First-principles data

| Formula | Symmetry | Case | Functional | Plasma frequency of the conduction electrons [eV] | experiment |
|---|---|---|---|---|---|
| monoclinic YMg$_{2}$S$_{3}$ | C2/m | - | r2SCAN, from the optical spectrum | 3.19 | - |
| cubic ZrAu$_{2}$Zn | Fm-3m | wavelength: 633, thickness: 10 | PBE, from the optical spectrum | 5.26 | - |
| LuOs2Si2 | I4/mmm | wavelength: 633, thickness: 10 | PBEsol, from the optical spectrum | 4.92 | - |
| rhombohedral Cd$_{7}$Sb$_{2}$ | R-3m | - | r2SCAN+rVV10, from the optical spectrum | 5.93 | - |
| Ga3TaSi2N4 | P-6m2 | - | r2SCAN+rVV10, from the optical spectrum | 6.94 | - |
| orthorhombic CaMg$_{4}$Hg | Cmcm | - | r2SCAN, from the optical spectrum | 5.04 | - |
| cubic CaMg | Pm-3m | wavelength: 633, thickness: 10 | r2SCAN, from the optical spectrum | 6.01 | - |
| tetragonal CaThB$_{4}$C$_{4}$ | P4/m | wavelength: 532, thickness: 10 | PBEsol, from the optical spectrum | 3.81 | - |
| cubic CaPd$_{2}$In | Fm-3m | wavelength: 633, thickness: 10 | PBE, from the optical spectrum | 6.65 | - |
| MoPtGe | Pnma | - | r2SCAN, from the optical spectrum | 2.67 | - |
| cubic CaMgAg$_{2}$ | Fm-3m | - | r2SCAN, from the optical spectrum | 6.57 | - |
| orthorhombic MgPdSn | Pnma | - | r2SCAN, from the optical spectrum | 5.17 | - |
| cubic Ba$_{2}$PbSbO$_{6}$ | Fm-3m | - | r2SCAN, from the optical spectrum | 2.98 | - |
| Sc3TlB | Pm-3m | - | r2SCAN, from the optical spectrum | 2.84 | - |
| trigonal Lu$_{3}$ScS$_{2}$Cl$_{4}$ | P3m1 | - | r2SCAN+rVV10, from the optical spectrum | 3.30 | - |
| trigonal HfCu$_{2}$P$_{2}$ | P-3m1 | - | r2SCAN, from the optical spectrum | 2.59 | - |
| orthorhombic CaNiCd$_{2}$ | Cmcm | - | r2SCAN, from the optical spectrum | 4.72 | - |
| tetragonal Ni$_{2}$GaAl$_{2}$Ge | P-4m2 | - | r2SCAN, from the optical spectrum | 7.13 | - |
| tetragonal LiSc$_{2}$O$_{3}$ | I4$_{1}$/amd | wavelength: 633, thickness: 10 | PBEsol, from the optical spectrum | 4.32 | - |
| MgPt2Ga | P4/mmm | - | r2SCAN, from the optical spectrum | 7.39 | - |
| rhombohedral ordered Na$_{1.5}$Li$_{0.5}$F | R-3m | - | r2SCAN+rVV10, from the optical spectrum | 4.08 | - |
| cubic NaBa$_{3}$Bi$_{4}$O$_{12}$ | Im-3m | - | r2SCAN, from the optical spectrum | 3.94 | - |
| rhombohedral LiNiSn | R-3m | wavelength: 633, thickness: 10 | PBEsol, from the optical spectrum | 4.83 | - |
| orthorhombic Li$_{2}$MgIn$_{3}$ | Pmma | - | r2SCAN, from the optical spectrum | 6.48 | - |
| hexagonal SnNbS$_{2}$ | P6$_{3}$/mmc | - | r2SCAN, from the optical spectrum | 4.26 | - |
| Li9Cu5Si5 | R3m | - | r2SCAN, from the optical spectrum | 5.42 | - |
| tetragonal BaMg$_{2}$Pb$_{2}$ | P4/nmm | - | r2SCAN, from the optical spectrum | 4.27 | - |
| SrSb3 | Pm-3m | wavelength: 513, thickness: 10 | r2SCAN+rVV10, from the optical spectrum | 7.15 | - |
| triclinic In$_{11}$Ta$_{4}$F$_{24}$ | P-1 | wavelength: 633, thickness: 10 | r2SCAN+rVV10, from the optical spectrum | 2.50 | - |
| cubic LiZn$_{2}$Ga | Fm-3m | - | r2SCAN, from the optical spectrum | 7.44 | - |
| tetragonal ZrSiS | P4/nmm | - | r2SCAN, from the optical spectrum | 2.59 | plasma energy = 2.98 eV (in the basal plane, 300 K, Drude fit to infrared conductivity) |
| tetragonal CaMgPb$_{2}$ | P4/mmm | - | r2SCAN, from the optical spectrum | 7.02 | - |